First-principles data

Q: What does LAK give for Hf₃N₄Sc (Pm3̄m)?
A: The near-Fermi-level density of states (DOS, window half-width ≈ 0.2 eV) is 0.245 states/eV per atom.

Task: estimate the DFT-PBEsol result for O₆Pb₂RuSn (P4/mmm).
Answer: near-Fermi-level density of states (DOS, window half-width ≈ 0.2 eV) 0.371 states/eV per atom, spin polarization near the Fermi level 5.32 % and maximum site-projected spin moment 0.892 μ_B

Task: estimate the vdW-DF result for Cr₃N₄Ta₃ (P4mm) (remark: doubtful).
Answer: near-Fermi-level density of states (DOS, window half-width ≈ 0.2 eV) 0.622 states/eV per atom

Q: What does DFT-r2SCAN give for AgCu₂Sn (P6̄m2) ((0001)-plane biaxial strain: +1.6%, cell clamped out of plane)?
A: The near-Fermi-level density of states (DOS, window half-width ≈ 0.2 eV) is 0.404 states/eV per atom, the average vF is 9.588 10⁵ m/s, the E(ε) − E(0) is 4.951 meV atom⁻¹ and the mean in-plane stress (negative in compression) is 2.963 GPa.

In experiments on Au (Fm-3m), the shear modulus is 27 GPa (polycrystal, pure, annealed), the Young's modulus is 80 GPa (fcc, 293 K), the C11 is 192.44 GPa (single crystal, 296.5 K) and the C12 is 166 GPa (single crystal).
Task: estimate the DFT-r2SCAN result for Au.
Answer: near-Fermi-level density of states (DOS, window half-width ≈ 0.2 eV) 0.272 states/eV per atom, average vF 14.16 10⁵ m/s, VRH shear modulus G 18.29 GPa, Young's modulus (Voigt–Reuss–Hill average) 52.79 GPa, elastic stiffness constant C11 169.3 GPa and elastic stiffness constant C12 147.6 GPa

Q: What does PW91 give for GeInSbSe₄ (I4̄m2)?
A: The near-Fermi-level density of states (DOS, window half-width ≈ 0.2 eV) is 0.197 states/eV per atom.

Q: What does DFT-r2SCAN give for α-Hf?
A: The near-Fermi-level density of states (DOS, window half-width ≈ 0.2 eV) is 0.672 states/eV per atom and the average vF is 4.256 10⁵ m/s.

Q: What does DFT-PBEsol give for a two-dimensional crystal of NbSe₄Sn (constrained to the VSnSe₄ lattice) (remark: doubtful)?
A: The near-Fermi-level density of states (DOS, window half-width ≈ 0.2 eV) is 0.367 states/eV per atom.

Q: What does AM05 give for MoP (P6̄m2) (applied [11̄00]–[112̄0] shear of +1.12%)?
A: The near-Fermi-level density of states (DOS, window half-width ≈ 0.2 eV) is 0.377 states/eV per atom, the average vF is 6.416 10⁵ m/s, the E(ε) − E(0) is 0.649 meV atom⁻¹ and the shear stress σs is 1.317 GPa.

Task: estimate the DFT-PBEsol result for RuNiGeSi (Pm) (-2% biaxial strain in the (001) plane) (remark: doubtful).
Answer: near-Fermi-level density of states (DOS, window half-width ≈ 0.2 eV) 0.308 states/eV per atom

Task: estimate the DFT-PBEsol result for Cu₂TaTi (Fm3̄m).
Answer: near-Fermi-level density of states (DOS, window half-width ≈ 0.2 eV) 1.204 states/eV per atom and average vF 1.942 10⁵ m/s

Q: What does LDA+SOC give for a two-dimensional crystal of HfSTe (biaxial strain ε∥ = +2.4%)?
A: The near-Fermi-level density of states (DOS, window half-width ≈ 0.2 eV) is 0.165 states/eV per atom.

Task: estimate the DFT-PBEsol result for ZrTi3N4 (Pm-3m) (+2% uniaxial strain along [001], other dimensions held).
Answer: near-Fermi-level density of states (DOS, window half-width ≈ 0.2 eV) 0.425 states/eV per atom, E(ε) − E(0) 5.988 meV atom⁻¹ and uniaxial stress (tension positive) 9.957 GPa

Q: What does DFT-PBE give for RuSi₄Zr (Amm2) (remark: doubtful)?
A: The near-Fermi-level density of states (DOS, window half-width ≈ 0.2 eV) is 0.148 states/eV per atom.

Task: estimate the DFT-PBEsol result for rutile O₂V (P4₂/mnm).
Answer: near-Fermi-level density of states (DOS, window half-width ≈ 0.2 eV) 0.507 states/eV per atom, spin polarization near the Fermi level 82.89 % and maximum site-projected spin moment 1.016 μ_B

Task: estimate the DFT-PBE result for MnFeAl2 (P4/mmm) (-0.5% uniaxial strain along [100]).
Answer: near-Fermi-level density of states (DOS, window half-width ≈ 0.2 eV) 0.774 states/eV per atom, average vF 2.702 10⁵ m/s, spin polarization near the Fermi level -59.91 % and maximum site-projected spin moment 2.234 μ_B

Q: What does optB88-vdW give for a two-dimensional crystal of MoReSe₄ (+0.75% uniaxial strain along the shortest lattice vector)?
A: The near-Fermi-level density of states (DOS, window half-width ≈ 0.2 eV) is 0.508 states/eV per atom.

Q: What does DFT-r2SCAN give for Ge₂PbSn (R3m)?
A: The near-Fermi-level density of states (DOS, window half-width ≈ 0.2 eV) is 0.078 states/eV per atom.

Q: What does DFT-PBE give for cubic perovskite NaO₃Sb (remark: doubtful)?
A: The near-Fermi-level density of states (DOS, window half-width ≈ 0.2 eV) is 0.087 states/eV per atom.

Task: estimate the PW91 result for Ag2CuSn (Pmm2).
Answer: near-Fermi-level density of states (DOS, window half-width ≈ 0.2 eV) 0.273 states/eV per atom

Task: estimate the DFT-r2SCAN result for Al₆Cu₂Rh (C2/m) (under an applied pressure of 15 GPa) (remark: doubtful).
Answer: near-Fermi-level density of states (DOS, window half-width ≈ 0.2 eV) 0.247 states/eV per atom

Q: What does optB88-vdW give for ordered NbAs₀.₅P₀.₅ (Imm2) (applied [100]–[010] shear of +1.8%) (remark: doubtful)?
A: The near-Fermi-level density of states (DOS, window half-width ≈ 0.2 eV) is 0.199 states/eV per atom.

Task: estimate the DFT-r2SCAN result for CoMoNbRu (Pmmm) (under biaxial strain of +2.4% in the (001) plane).
Answer: near-Fermi-level density of states (DOS, window half-width ≈ 0.2 eV) 1.090 states/eV per atom and average vF 4.342 10⁵ m/s

Task: estimate the DFT (LDA) result for ordered Co₃Ge₀.₅Si₀.₅ (P4/mmm).
Answer: near-Fermi-level density of states (DOS, window half-width ≈ 0.2 eV) 1.626 states/eV per atom, spin polarization near the Fermi level -37.84 % and maximum site-projected spin moment 0.541 μ_B

Task: estimate the DFT-PBE result for Sc2PBr2Cl (Pmmm) (-1% biaxial strain in the (010) plane).
Answer: near-Fermi-level density of states (DOS, window half-width ≈ 0.2 eV) 0.332 states/eV per atom, E(ε) − E(0) 2.563 meV atom⁻¹ and mean in-plane stress (negative in compression) -1.605 GPa

Task: estimate the DFT (LDA) result for LaMnZn2 (P4/mmm) (-3% uniaxial strain along [100], other dimensions held).
Answer: near-Fermi-level density of states (DOS, window half-width ≈ 0.2 eV) 0.730 states/eV per atom, spin polarization near the Fermi level -12.02 % and maximum site-projected spin moment 3.504 μ_B

Q: What does DFT (LDA) give for GeNi₃Pd₃Si₂ (Pm) (+3% [100] uniaxial strain, lateral dimensions fixed)?
A: The near-Fermi-level density of states (DOS, window half-width ≈ 0.2 eV) is 0.258 states/eV per atom.

In the lab, Ni0.5Pt0.5 (alloy, Fm-3m) shows an ordered moment of 0.28 μB (for Ni, magnetic diffuse neutron scattering).
Q: What does DFT-PBE give for NiPt (R-3m)?
A: The near-Fermi-level density of states (DOS, window half-width ≈ 0.2 eV) is 1.481 states/eV per atom, the average vF is 3.238 10⁵ m/s, the spin polarization near the Fermi level is -66.60 %, the maximum site-projected spin moment is 0.794 μ_B and the total energy with respect to the P2 structure is 4.98 meV atom⁻¹.

Q: What does LAK give for Bi₂F₂OSr₂Ti₂ (I4/mmm)?
A: The near-Fermi-level density of states (DOS, window half-width ≈ 0.2 eV) is 0.417 states/eV per atom.

Q: What does DFT-PBEsol give for B₄OsRu (Pmm2) (under biaxial strain of +1% in the (001) plane)?
A: The near-Fermi-level density of states (DOS, window half-width ≈ 0.2 eV) is 0.215 states/eV per atom, the E(ε) − E(0) is 3.670 meV atom⁻¹ and the mean in-plane stress (negative in compression) is 6.473 GPa.

Q: What does DFT-PBEsol give for Al₃CoCu (I4mm) ((001)-plane biaxial strain: +2%, cell clamped out of plane)?
A: The near-Fermi-level density of states (DOS, window half-width ≈ 0.2 eV) is 0.395 states/eV per atom, the E(ε) − E(0) is 9.303 meV atom⁻¹ and the mean in-plane stress (negative in compression) is 5.572 GPa.

Task: estimate the DFT-r2SCAN result for AgCuSn (I4mm) (under an applied pressure of 16 GPa).
Answer: near-Fermi-level density of states (DOS, window half-width ≈ 0.2 eV) 0.235 states/eV per atom and average vF 11.16 10⁵ m/s